Computed values

crystal, symmetry, system, method, result, experimental value
AuNi2Sn, "P4/mmm, #123", "(001) biaxial strain, ε = +3.6%", DFT-PBE, lattice constant a 4.284 Å; cell parameter along the c axis 3.300 Å; density 11.87 g/cm3; mean nearest-neighbour distance 2.704 Å; distance from gold to the closest atom in its first coordination shell 2.704 Å; maximum first-shell bond length around gold 3.029 Å, -
beta-tridymite O2Si, -, -, DFT-PBEsol, lattice constant a 5.259 Å; cell parameter along the c axis 8.583 Å; density 1.941 g/cm3; mean nearest-neighbour distance 1.610 Å; distance from oxygen to the closest atom in its first coordination shell 1.610 Å; maximum first-shell bond length around oxygen 1.610 Å, "a = 5.01, c = 8.18 Å (α-tridymite, hexagonal cell), density 2.2 g/cm³ (high tridymite, high-temperature form)"
FeO5PSr, "C2, #5", -, PBE+U, lattice constant a 12.55 Å; cell length b 7.272 Å; cell parameter along the c axis 7.398 Å; conventional unit cell angle β 90.30 degrees, -
CN3Ti8, "P2/m, #10", at p = 3 GPa, DFT-r2SCAN, lattice constant a 4.943 Å; cell length b 3.042 Å; cell parameter along the c axis 9.859 Å; density 4.895 g/cm3; mean nearest-neighbour distance 2.068 Å; distance from titanium to the closest atom in its first coordination shell 2.064 Å, -
klockmannite CuSe, -, at p = 6 GPa, DFT-PBEsol, lattice constant a 3.886 Å; cell parameter along the c axis 16.70 Å; density 6.500 g/cm3; mean nearest-neighbour distance 2.298 Å; distance from copper to the closest atom in its first coordination shell 2.244 Å; maximum first-shell bond length around copper 2.379 Å, "CuSe (klockmannite, P63/mmc) at ambient pressure: a = 3.938, c = 17.25 Å, density 6.121 g/cm³"
Ca2Ge2Mn3, "Pmma, #51", -, DFT-PBE, lattice constant a 8.972 Å; cell length b 4.175 Å; cell parameter along the c axis 7.636 Å, -
LiPt2, "Fd-3m, #227", -, DFT-PBE, lattice constant a 7.435 Å; density 12.83 g/cm3; mean nearest-neighbour distance 2.780 Å, a = 7.6 Å (diffraction)
Sn2GeSi, C2/m, -, DFT-PBE, lattice constant a 14.20 Å; cell length b 4.313 Å; cell parameter along the c axis 7.598 Å; density 4.901 g/cm3; mean nearest-neighbour distance 2.555 Å; conventional unit cell angle β 99.89 degrees, -
AgCrF6Sr, "P-31c, #163", -, PBE+U, lattice constant a 5.817 Å; cell parameter along the c axis 9.968 Å, -
Ag2FNiO2, "P-3m1, #164", -, PBE+U, lattice constant a 3.053 Å; cell parameter along the c axis 18.07 Å, -
MoNbS4, "P-6m2, #187", -, PBE+D3(BJ), lattice constant a 3.226 Å; cell parameter along the c axis 11.97 Å; density 4.881 g/cm3; mean nearest-neighbour distance 2.433 Å; distance from sulfur to the closest atom in its first coordination shell 2.415 Å; maximum first-shell bond length around sulfur 2.451 Å, -
Bi2GeS2Te2, "I-4m2, #119", -, DFT-PBEsol, lattice constant a 5.913 Å; cell parameter along the c axis 10.89 Å; density 7.064 g/cm3; mean nearest-neighbour distance 2.806 Å, -
Cu2La, "P6/mmm, #191", at p = 3 GPa, DFT-PBE, lattice constant a 4.311 Å; cell parameter along the c axis 3.747 Å; density 7.324 g/cm3; mean nearest-neighbour distance 2.698 Å; distance from lanthanum to the closest atom in its first coordination shell 3.115 Å; maximum first-shell bond length around lanthanum 3.115 Å, "Cu2La (P6/mmm) at ambient pressure: a = 4.346, c = 3.807 Å (diffraction)"
HfMo2N4Zr, "P-6m2, #187", "(0001) biaxial strain, ε = -1%", DFT-PBE, lattice constant a 2.935 Å; cell parameter along the c axis 23.54 Å; density 9.794 g/cm3; mean nearest-neighbour distance 2.201 Å; distance from hafnium to the closest atom in its first coordination shell 2.313 Å; maximum first-shell bond length around hafnium 2.313 Å, -
rutile O2V, "P42/mnm, #136", -, DFT-PBE, lattice constant a 4.586 Å; cell parameter along the c axis 2.840 Å; density 4.612 g/cm3; mean nearest-neighbour distance 1.923 Å; distance from oxygen to the closest atom in its first coordination shell 1.923 Å; maximum first-shell bond length around oxygen 1.946 Å, "a = 4.54 Å (rutile, X-ray diffraction), density 4.65 g/cm³ (C4 (rutile type))"
GaSbSrZr, "Amm2, #38", uniaxially strained by +1% along [100], DFT-PBE, lattice constant a 4.081 Å; cell length b 4.220 Å; cell parameter along the c axis 12.76 Å; density 5.599 g/cm3; mean nearest-neighbour distance 2.916 Å; distance from zirconium to the closest atom in its first coordination shell 2.937 Å, -